crystal; symmetry; case; functional; remark; result; measured
Ti-Nb-Mo compound TiNb4Mo3; No. 229; (321)-oriented surface; DFT (r2SCAN); -; surface energy 2.7 J/m2; -
W2C (ditungsten carbide); No. 60; tantalum dissolved at low concentration; DFT (PBEsol); -; "heat of solution of Ta -1.01 eV; heat of solution of Ta at saturation -0.09 eV; change of volume by one atom of Ta 1.6 Å³"; -
erbium zirconium oxide (Er4Zr3O12); No. 2; (111)-oriented surface; DFT (r2SCAN); -; surface energy 1.0 J/m2; -
La-Mg-In compound La3Mg7In4; No. 12; -; r2SCAN+rVV10; -; energy of formation -0.4 eV/atom; -
huntite-type terbium gallium borate; -; -; derived from a search for surface states (r2SCAN); 4f levels left out; share of the crystal's semilocal gap that the face keeps 72 %; -
Tm-Cu-Al compound TmCuAl; No. 189; -; r2SCAN, from the Fermi surface; -; mean plasma frequency 4.16 eV; -
Gd3Zn11; Immm; (123) surface; RPBE; -; "adsorption energy of OH by RPBE -1.14 eV; adsorption energy of Cl by RPBE -1.88 eV; adsorption energy of Cl less that of OH by RPBE -0.741 eV"; -
Ho4Ni3Zn; Pmm2; (001) surface; DFT (r2SCAN); -; adsorption energy of whole NH3 in r2SCAN -0.82 eV; -
scandium hafnium nitride (ScHf4N5); No. 166; cobalt dissolved at low concentration; DFT (r2SCAN); -; change of volume by one atom of Co -2.4 Å³; -
scandium hafnium nitride (Sc2HfN2); No. 166; (0001)-oriented surface; DFT (r2SCAN); -; surface energy 1.5 J/m2; -
Ti4PN2; No. 63; -; DFT (r2SCAN); -; "mean surface energy of the equilibrium shape 1.75 J/m²; share of the equilibrium shape on its main form of face 59 %; flatness of the equilibrium shape 1.031; elongation of the equilibrium shape 1.29; sphericity of the equilibrium shape 0.88; formation energy of a 5 nm particle -1.422 eV per atom"; -
CoAl2; Fd-3m; -; r2SCAN, from the Fermi surface; -; mean plasma frequency 3.56 eV; -
zirconium nitride (Zr15N16); No. 2; compare: elements; DFT (LDA); -; calculated band gap in LDA 0.00 eV; -
lutetium copper molybdenum oxide (Lu16Cu15MoO48); No. 2; -; r2SCAN+U; -; "largest atomic moment 0.62 μB; magnetisation 0.01 T; size of the spin polarisation at Fermi level 99 %; lead of parallel spins over the best other order -5 meV per magnetic atom"; -
nickel vanadium oxide (NiVO4); No. 15; neutral missing O atom (Va_O); DFT (r2SCAN); -; change of the net moment by a vacancy 2 μB; -
Na2BaMnV2O8; No. 147; -; r2SCAN+U; -; "density 4.06 g/cm³; energy above competing phases -22 meV/atom"; -
RbCuTe3; P21/c; -; DFT (r2SCAN); -; bulk modulus 16 GPa; -
Ba24Ge7O36(CO4); I-4m2; -; r2SCANh; -; calculated band gap 4.6 eV; -
rock-salt MgSe; Fm-3m; -; DD-r2SCANH with spin-orbit coupling; -; calculated band gap 3.3 eV; MgSe (zinc blende, F-43m): band gap = 4.05 eV (300 K)
hafnium platinum silicide (HfPtSi); No. 216; -; DFT (r2SCAN); -; volume 19 Å³/atom; HfPtSi (Pnma): volume = 15.91 Å³/atom (diffraction)
SrFe2(P2O7)2; No. 2; (011)-oriented surface; r2SCAN+U+rVV10; may be polar; surface energy 1.1 J/m2; -
NbSiO4; Amm2; -; DFT (r2SCAN); -; volume 12 Å³/atom; -
L11 PdAg; R-3m; -; r2SCAN+rVV10; -; "shear modulus 52 GPa; Young's modulus 140 GPa"; -
Fe3Co4Si; I4/mmm; (114) surface; DFT (r2SCAN); -; work function 4.8 eV; -